Computed values

Compound & Symmetry & System & Method & Remark & Result & measured \\
\hline
HfTiCuAl5 & Pmm2 & spin-orbit: if heavy & the bands' velocities (r²SCAN, with PBEsol's spin-orbit correction) & - & plasma energy ħω_p calculated with r2SCAN, including any SOC shift 4.84 eV & - \\
Hf$_2$IrMn$_3$ & R-3m & - & r2SCAN & - & volumetric mass density 12.40 g cm⁻³; E$_{hull}$ (compound itself excluded from the hull) -43 meV/atom; E$_{coh}$ 5.41 eV per atom; total density of states (TDOS) at E$_F$ 0.72 per eV per atom & - \\
KHg2AlTe4 & P3121 & (0001) surface & r2SCAN & may be polar & specific surface energy 0.3 J/m^2 & - \\
Cl$_4$CsGa$_2$LiS$_2$ & P3$_1$ & - & HSE06 & - & lattice thermal conductivity along the most conductive direction at 300 K from the Boltzmann transport equation with HSE06 0.35 W/(m·K) & - \\
ReSiTi$_2$ & Ama2 & (113) facet & PBEsol & - & specific surface energy 2.4 J/m^2 & - \\
PdTiZr$_2$ & Cmcm & - & r2SCAN & - & V/N 20 Å³ per atom & - \\
AgIr$_3$O$_8$ & C2/m & (311) facet & r2SCAN & - & specific surface energy 1.3 J/m^2 & - \\
BaCdSnP2 & R-3m & temperature: 600, bands: hse06, carriers: holes, doping: 19 & AMSET without the carriers' screening of phonons (r²SCAN's bands fitted to HSE06's, with spin-orbit coupling) & - & p-type Seebeck coefficient S (10¹⁹ cm⁻³, 600 K, AMSET) 394 μV K⁻¹; p-type PF_max (AMSET, 600 K) 15.5 μW/(cm K²); AMSET best-axis power factor S²σ at optimal hole doping at 600 K 21.3 μW/(cm K²); AMSET p-type PF_best/PF_worst at 600 K and the optimal doping for the best axis 4.9; maximum p-type thermoelectric figure of merit at 600 K (assumed κ$_L$) 0.68 & - \\
SnTe$_3$Zr & Pnma & - & AMSET without the carriers' screening of phonons (r²SCAN's bands fitted to HSE06's, with spin-orbit coupling) & - & AMSET hole drift mobility at T = 600 K 12 cm²/(V s); p-type PF_max (AMSET, 600 K) 9.6 μW/(cm K²); p-type Seebeck coefficient S (10¹⁹ cm⁻³, 600 K, AMSET) 352 μV K⁻¹; maximum p-type thermoelectric figure of merit at 600 K (assumed κ$_L$) 0.47; AMSET hole mobility along the second-best axis at 600 K 2 cm²/(V s); polar optical phonon scattering rate of holes in the pure crystal at 600 K 184.0 per ps & - \\
GeRu$_2$Ti & P6$_3$/mmc & - & Boltzmann equation in r²SCAN & without scattering by electrons; metallic, and in good metals electrons carry most of the heat; the lattice part leaves out scattering by electrons, so may be too high & r2SCAN Boltzmann-transport lattice thermal conductivity anisotropy (highest/lowest direction) at 300 K 1.26; lowest principal lattice thermal conductivity at 300 K from the phonon Boltzmann equation with r2SCAN force constants 2.23 W/(m·K); average lattice thermal conductivity at 300 K (r2SCAN) 2.4 W/(m·K) & GeRu2Ti (Fm-3m): thermal conductivity 11.2 W/(m K) (polycrystal, 300 K, less the electrons' part, PPMS thermal transport) \\
F$_4$GaTb & Cm & (001) facet & r2SCAN & may be polar & specific surface energy 1.4 J/m^2 & - \\
As$_8$HgMg$_{11}$ & C2 & - & r²SCAN+rVV10 & - & modulus of rigidity 29 GPa; Young's modulus 73 GPa & - \\
perovskite lanthanum lutetium oxide & - & - & HSE06 & - & V/N 15 Å³ per atom & - \\
Al$_4$BeS$_7$ & C2 & temperature: 300 & Boltzmann equation in the hybrid HSE06 & - & orientation-averaged phonon thermal conductivity at 300 K calculated with the HSE06 hybrid functional 16.1 W/(m·K); smallest principal value of the HSE06 BTE lattice thermal conductivity tensor at 300 K 14.56 W/(m·K); κ$_L$ anisotropy (max/min) at 300 K from the HSE06 phonon BTE 1.19; average phonon broadening relative to mode frequency at 300 K from the BTE with the HSE06 hybrid functional 0.63 %; coherence (tunnelling) conductivity normalised to total κ$_L$ at 300 K (HSE06 + BTE) 0.78 % & - \\
Al$_3$LiS$_8$V$_2$ & Imm2 & - & time-dependent r²SCAN & - & TDDFT principal electron energy-loss peak position 20.5 eV & - \\
HfO$_6$V$_2$ & C2/m & - & r²SCAN+U & - & phonon mean free path at 50% cumulative lattice thermal conductivity at 300 K (BTE, r2SCAN+U) 36.7 nm; Γ$_{4ph}$/Γ$_{total}$ of heat-carrying phonons at 300 K (r2SCAN+U, BTE) 8.9 % & - \\
AlCo$_4$Fe & C2/m & - & r2SCAN & - & magnetic moment 1.6 μ_B/atom & - \\
Al$_3$La$_5$Ni$_2$ & Cmcm & - & r2SCAN & - & enthalpy of formation -0.4 eV per atom & - \\
NiSO4 & Cmcm & - & r2SCAN & - & magnetic moment 0.0 μ_B/atom & - \\
Cu6Cr3RhMo4O24 & R-3 & - & r²SCANh & - & enthalpy of formation -1.7 eV per atom & - \\
B$_2$FeO$_4$ & I-4 & - & r²SCAN+U & without LO-TO splitting & ω$_{max}$(Γ) 985 1/cm & - \\
Ir$_4$Ti$_3$W & I4/mmm & - & r2SCAN & - & enthalpy of formation -0.7 eV per atom & - \\
scandium monoxide & P-6m2 & - & r2SCAN & - & enthalpy of formation -3.0 eV per atom & - \\
Al$_6$HfO$_{18}$Sr$_7$ & R-3 & - & DD-RSH-CAM with spin-orbit coupling & - & calculated DD-RSH-CAM direct–fundamental gap difference E$_g$,dir − E$_g$ 0.03 eV & - \\